{"formula": "Ruddlesden-Popper Ba2SnO4", "sg": "I4/mmm", "expt.": "volume 16.17 Å³/atom (diffraction)", "xc": "r2SCAN", "volume [Å³ per atom]": 16.4}